First-principles data

Compound, Space group, Method, Result, observed
Co15 Fe2 Sc2, R-3m, DFT-r2SCAN, resistivity times mean free path along worst axis 14.7 ×10⁻¹⁶ Ω m²; spin polarisation of current 80 %, -
In1 Sr12 Zn6, Im-3, DFT-r2SCAN, field gradient Vzz (Sr) 2.93 ×10²¹ V/m²; field gradient's asymmetry (Sr) 0.31; quadrupole coupling size (Sr) 21.6 MHz; highest NQR line (Sr) 3.57 MHz; field gradient Vzz (Zn) 3.58 ×10²¹ V/m²; field gradient's asymmetry (Zn) 0.70, -
aluminum nitride, -, DFT-r2SCAN, field gradient Vzz (Al) 0.48 ×10²¹ V/m²; field gradient's asymmetry (Al) 0.00; quadrupole coupling size (Al) 1.71 MHz; highest NQR line (Al) 0.512 MHz; field gradient Vzz (N) 0.00 ×10²¹ V/m², "quadrupole coupling 1.914 MHz (for Al, for ²⁷Al, by nuclear magnetic resonance, on a single crystal)"
BaPt, Cmcm, DFT-r2SCAN, "electrons per atom (filled shells, Ba 5p) 6.0; band centre from the Fermi level (filled shells, Ba 5p) -13.23 eV; electrons per atom (filled shells, Pt 5d) 9.5; band centre from the Fermi level (filled shells, Pt 5d) -2.08 eV", -
Au4 Bi2 Sr3, C2/m, r2SCAN+rVV10, plasma frequency 3.09 eV; rms Fermi velocity 5.96 ×10⁵ m/s; resistivity times mean free path 34.0 ×10⁻¹⁶ Ω m²; lowest plasma frequency 0.66 eV; highest plasma frequency 4.34 eV; resistivity times mean free path along best axis 18.5 ×10⁻¹⁶ Ω m², -
Al2 Cr1 O5, C2/c, r2SCAN+U, mean spins with what they induce (Cr) 2 μB, -
Mg8RuAg2, C2/m, DFT-r2SCAN, volume 19.3 Å³ per atom, -
C15H12FN3O, P2_1, r2SCAN+rVV10, distance to the next valence band 0.00 eV, -
cuspidine-type Pr4Ga2O9, -, DFT-r2SCAN, electron mass (at 4° from the normal to the bc plane) 0.50 m_e; electron mass (across that direction) 0.51 m_e, -
Mn2 Pa1 S6 Tl3, C2/m, DFT-r2SCAN, energy above hull 0.0 meV/atom; cohesive energy 4.16 eV/atom; density 6.66 g/cm³; formation energy with spin-orbit coupling -1.063 eV/atom, -
manganese selenide, P4/nmm, r2SCAN+rVV10, volume 23.1 Å³ per atom, MnSe (P63mc): volume 24.70 Å³/atom (diffraction)
La1 Sc2 Zn1, Immm, DFT-r2SCAN, formation energy -0.13 eV per atom, -